DFT results

With DFT-PBEsol, we obtain for PbGeSSe (Pmn21) a unit cell dimension a of 4.024 angstrom, a lattice parameter b of 11.55 angstrom, a c of 4.110 angstrom, a ρ of 6.795 g cm⁻³, a nearest-neighbor distance averaged over all atoms of 2.687 angstrom and a shortest Pb–neighbor distance in the first coordination shell of 2.832 angstrom.

With r2SCAN+D3(BJ), we obtain for In2TeSe (P-6m2) (+4.5% biaxial strain in the (0001) plane) a unit cell dimension a of 4.360 angstrom, a c of 33.64 angstrom, a ρ of 5.233 g cm⁻³, a nearest-neighbor distance averaged over all atoms of 2.778 angstrom, a shortest Te–neighbor distance in the first coordination shell of 2.854 angstrom and a longest Te bond length in the first coordination shell of 2.856 angstrom.

Calculations on GeSiAs2O (Cc) with DFT-PBEsol yield a unit cell dimension a of 10.54 angstrom, a lattice parameter b of 6.343 angstrom, a c of 6.096 angstrom, a ρ of 4.346 g cm⁻³, a nearest-neighbor distance averaged over all atoms of 1.988 angstrom and a lattice angle β of the conventional cell of 90.43 °.

Calculations on BaPbHf2O6 (P4/mmm) (ε_biax = -2% in the (001) plane) with DFT (LDA) yield a unit cell dimension a of 4.003 angstrom, a c of 8.251 angstrom, a ρ of 10.02 g cm⁻³, a nearest-neighbor distance averaged over all atoms of 2.179 angstrom, a shortest Hf–neighbor distance in the first coordination shell of 2.001 angstrom and a longest Hf bond length in the first coordination shell of 2.082 angstrom.

With PBE+D3(BJ), we obtain for WReSe4 (P-6m2) (at a pressure of 3 GPa) a unit cell dimension a of 3.225 angstrom, a c of 12.41 angstrom, a ρ of 10.19 g cm⁻³, a nearest-neighbor distance averaged over all atoms of 2.522 angstrom, a shortest Re–neighbor distance in the first coordination shell of 2.520 angstrom and a longest Re bond length in the first coordination shell of 2.520 angstrom.

With DFT-PBEsol, we obtain for Cd3InAlO6 (R3m) (at 10 GPa) a unit cell dimension a of 3.355 angstrom, a c of 44.69 angstrom, a ρ of 6.577 g cm⁻³, a nearest-neighbor distance averaged over all atoms of 2.079 angstrom and an average distance from the Cd site to its 4 nearest neighbors of 2.128 angstrom.

With DFT-PBE, we obtain for La2FeScO6 (R-3) (+3% uniaxial strain along [0001]) (remark: doubtful: the cells may be in different spin or electronic states, so their differences needn't come from the stated change) a unit cell dimension a of 5.646 angstrom, a ρ of 6.200 g cm⁻³, a nearest-neighbor distance averaged over all atoms of 2.081 angstrom, a shortest La–neighbor distance in the first coordination shell of 2.399 angstrom, a longest La bond length in the first coordination shell of 2.399 angstrom and an average strain perpendicular to the loading direction of 0.167 %.

With DFT-PBEsol, we obtain for TiNbC2 (P4/mmm) (+4.5% biaxial strain in the (001) plane) a unit cell dimension a of 3.239 angstrom, a c of 4.300 angstrom, a ρ of 6.066 g cm⁻³, a nearest-neighbor distance averaged over all atoms of 2.150 angstrom, a shortest C–neighbor distance in the first coordination shell of 2.150 angstrom and a longest C bond length in the first coordination shell of 2.290 angstrom.

With DFT-PBE, we obtain for ordered W0.75Mo0.25O3 (P4) a unit cell dimension a of 5.291 angstrom, a c of 8.121 angstrom, a ρ of 6.131 g cm⁻³ and a nearest-neighbor distance averaged over all atoms of 1.823 angstrom.

Calculations on In3P2As (Imm2) (+4.5% uniaxial strain along [100]) with DFT-PBE yield a unit cell dimension a of 4.461 angstrom, a lattice parameter b of 12.81 angstrom, a c of 5.884 angstrom, a ρ of 4.755 g cm⁻³, a nearest-neighbor distance averaged over all atoms of 2.600 angstrom and a shortest P–neighbor distance in the first coordination shell of 2.584 angstrom.

With DFT-PBEsol, we obtain for ordered PtGe0.5Si0.5 (Pmc21) (under uniaxial strain of -1.6% in the [100] direction) a unit cell dimension a of 3.594 angstrom, a lattice parameter b of 6.066 angstrom, a c of 5.697 angstrom, a ρ of 13.13 g cm⁻³, a nearest-neighbor distance averaged over all atoms of 2.442 angstrom and a shortest Pt–neighbor distance in the first coordination shell of 2.407 angstrom.

With DFT (LDA), we obtain for rutile niobium(IV) oxide a unit cell dimension a of 4.862 angstrom, a c of 2.862 angstrom, a ρ of 6.132 g cm⁻³, a nearest-neighbor distance averaged over all atoms of 1.989 angstrom and a smallest separation between any niobium atom and another atom of 1.989 angstrom. In the lab, it shows a = 4.82, c = 2.98 Å (C4 (rutile type)) and a density of 5.9 g/cm³ (rutile type).

With DFT-r2SCAN, we obtain for SbNbO4 (Pna21) (+1% biaxial strain in the (001) plane) a unit cell dimension a of 5.622 angstrom, a lattice parameter b of 4.982 angstrom, a c of 11.86 angstrom, a ρ of 5.571 g cm⁻³, a nearest-neighbor distance averaged over all atoms of 1.924 angstrom and a shortest Sb–neighbor distance in the first coordination shell of 2.020 angstrom. In experiments on SbNbO4 (Pna21), a = 5.557, b = 4.932, c = 11.795 Å (diffraction, on the paper's own axes). In experiments on unstrained SbNbO4 (stibiocolumbite, Pna21), the density is 5.68 g/cm³ (calculated from unit cell, X-ray).

Calculations on Mn6OF11 (Amm2) with PBE+U yield a unit cell dimension a of 3.282 angstrom, a lattice parameter b of 7.067 angstrom and a c of 20.77 angstrom.

With rev-vdW-DF2, we obtain for ordered Sn0.25Ge0.75Br2 (P-6m2) a unit cell dimension a of 3.923 angstrom, a c of 29.54 angstrom, a ρ of 4.115 g cm⁻³, a nearest-neighbor distance averaged over all atoms of 2.901 angstrom, a shortest Sn–neighbor distance in the first coordination shell of 2.992 angstrom and a longest Sn bond length in the first coordination shell of 2.992 angstrom.

Calculations on Ga5AlN6 (Cm) (at a pressure of 2.5 GPa) with DFT-PBE yield a unit cell dimension a of 11.75 angstrom, a lattice parameter b of 3.188 angstrom, a c of 7.576 angstrom, a ρ of 5.573 g cm⁻³, a nearest-neighbor distance averaged over all atoms of 1.936 angstrom and a shortest Ga–neighbor distance in the first coordination shell of 1.948 angstrom.

Calculations on Rb2Sn2Cl3I3 (Pmmm) (at a pressure of 0.5 GPa) with DFT-PBE yield a unit cell dimension a of 5.482 angstrom, a lattice parameter b of 5.989 angstrom, a c of 12.54 angstrom, a ρ of 3.614 g cm⁻³, a nearest-neighbor distance averaged over all atoms of 3.102 angstrom and a shortest Rb–neighbor distance in the first coordination shell of 3.932 angstrom.

With DFT-PBEsol, we obtain for Zr6NbN7 (R-3m) (ε_biax = -0.5% in the (0001) plane) a unit cell dimension a of 3.186 angstrom, a c of 55.03 angstrom, a ρ of 7.600 g cm⁻³, a nearest-neighbor distance averaged over all atoms of 2.253 angstrom, a shortest Nb–neighbor distance in the first coordination shell of 2.219 angstrom and a longest Nb bond length in the first coordination shell of 2.219 angstrom.

With DFT-PBE, we obtain for Fe2Co2N (P4/mmm) a unit cell dimension a of 3.778 angstrom, a c of 3.694 angstrom, a ρ of 7.671 g cm⁻³, a nearest-neighbor distance averaged over all atoms of 2.023 angstrom, a shortest N–neighbor distance in the first coordination shell of 1.847 angstrom and a longest N bond length in the first coordination shell of 1.889 angstrom.

With DFT-PBEsol, we obtain for KAlMo2O8 (potassium aluminium molybdate) (P-3m1) (at a pressure of 6 GPa) a unit cell dimension a of 5.456 angstrom, a c of 6.498 angstrom, a ρ of 3.826 g cm⁻³, a nearest-neighbor distance averaged over all atoms of 1.831 angstrom, a shortest Mo–neighbor distance in the first coordination shell of 1.733 angstrom and a longest Mo bond length in the first coordination shell of 1.764 angstrom. When KAlMo2O8 (P-3m1) at ambient pressure is measured, a = 5.545, c = 7.07 Å (X-ray diffraction) and the density is 3.4 g/cm³ (X-ray density).

With DFT-PBEsol, we obtain for MnMoN2 (P-6m2) (at 6 GPa) a unit cell dimension a of 2.799 angstrom, a c of 10.45 angstrom, a ρ of 8.380 g cm⁻³, a nearest-neighbor distance averaged over all atoms of 2.055 angstrom, a shortest N–neighbor distance in the first coordination shell of 2.025 angstrom and a longest N bond length in the first coordination shell of 2.124 angstrom.

With PBE+U, we obtain for Ca2NiO3F (P4/nmm) a unit cell dimension a of 3.725 angstrom and a c of 12.48 angstrom.

With DFT-PBEsol, we obtain for Ti2InN (P63/mmc) (at 6 GPa) a unit cell dimension a of 3.014 angstrom, a c of 13.75 angstrom, a ρ of 6.894 g cm⁻³, a nearest-neighbor distance averaged over all atoms of 2.274 angstrom, a shortest N–neighbor distance in the first coordination shell of 2.062 angstrom and a longest N bond length in the first coordination shell of 2.062 angstrom. In the lab, Ti2InN (hexagonal, P63/mmc) at ambient pressure shows a = 3.07, c = 13.97 Å and a density of 6.54 g/cm³ (X-ray density).

With DFT-PBEsol, we obtain for LiAg3 (P63/mmc) (+1% biaxial strain in the (0001) plane) a unit cell dimension a of 5.689 angstrom, a c of 4.629 angstrom, a ρ of 8.461 g cm⁻³, a nearest-neighbor distance averaged over all atoms of 2.825 angstrom, a shortest Li–neighbor distance in the first coordination shell of 2.831 angstrom and a longest Li bond length in the first coordination shell of 2.845 angstrom.

With DFT-PBEsol, we obtain for ZnGa6SiN8 (Pm) (at a pressure of 3 GPa) a unit cell dimension a of 5.476 angstrom, a lattice parameter b of 3.124 angstrom, a c of 10.23 angstrom, a ρ of 5.918 g cm⁻³, a nearest-neighbor distance averaged over all atoms of 1.875 angstrom and a shortest N–neighbor distance in the first coordination shell of 1.714 angstrom.

With DFT-r2SCAN, we obtain for hcp metallic rhodium (P63/mmc) (at a pressure of 3 GPa) a unit cell dimension a of 2.697 angstrom, a c of 4.340 angstrom, a ρ of 12.50 g cm⁻³, a nearest-neighbor distance averaged over all atoms of 2.671 angstrom, a shortest Rh–neighbor distance in the first coordination shell of 2.671 angstrom and a longest Rh bond length in the first coordination shell of 2.697 angstrom. When Rh (Fm-3m) at ambient pressure is measured, the density is 12.41 g/cm³ (wrought metal).

Calculations on Al4HfZrC5 (R3m) (ε_biax = +1.2% in the (0001) plane) with DFT-PBEsol yield a unit cell dimension a of 3.361 angstrom, a c of 40.54 angstrom, a ρ of 5.498 g cm⁻³, a nearest-neighbor distance averaged over all atoms of 2.090 angstrom, a shortest Zr–neighbor distance in the first coordination shell of 2.362 angstrom and a longest Zr bond length in the first coordination shell of 2.377 angstrom.

Calculations on Hf2ZrSnO8 (Cmmm) (at a pressure of 1.5 GPa) with DFT-PBE yield a unit cell dimension a of 6.848 angstrom, a lattice parameter b of 6.878 angstrom, a c of 6.470 angstrom, a ρ of 7.574 g cm⁻³, a nearest-neighbor distance averaged over all atoms of 2.091 angstrom and a shortest Zr–neighbor distance in the first coordination shell of 2.105 angstrom.

With DFT-PBEsol, we obtain for 4H-barium ruthenium trioxide a unit cell dimension a of 5.703 angstrom, a c of 9.455 angstrom, a ρ of 7.142 g cm⁻³ and a nearest-neighbor distance averaged over all atoms of 2.159 angstrom. As measured, it has a = 5.73, c = 9.5 Å (4H, ceramic).

With DFT-PBEsol, we obtain for ordered Ge0.75Si0.25 (P63mc) a unit cell dimension a of 3.964 angstrom, a c of 13.02 angstrom, a ρ of 4.610 g cm⁻³ and a nearest-neighbor distance averaged over all atoms of 2.426 angstrom.

With DFT-r2SCAN, we obtain for Heusler LiAg2In (Fm-3m) (under uniaxial strain of +2% in the [111] direction) a unit cell dimension a of 6.598 angstrom, a ρ of 7.807 g cm⁻³, a nearest-neighbor distance averaged over all atoms of 2.838 angstrom, a shortest Li–neighbor distance in the first coordination shell of 2.834 angstrom, a longest Li bond length in the first coordination shell of 2.927 angstrom and an average strain perpendicular to the loading direction of -0.380 %. In experiments on unstrained LiAg2In (Fm-3m), a = 6.57 Å (diffraction).

With DFT-r2SCAN, we obtain for ZrMo3N4 (P-3m1) (at 9 GPa) a unit cell dimension a of 2.872 angstrom, a c of 11.44 angstrom, a ρ of 8.841 g cm⁻³, a nearest-neighbor distance averaged over all atoms of 2.166 angstrom, a shortest Mo–neighbor distance in the first coordination shell of 2.144 angstrom and a longest Mo bond length in the first coordination shell of 2.180 angstrom.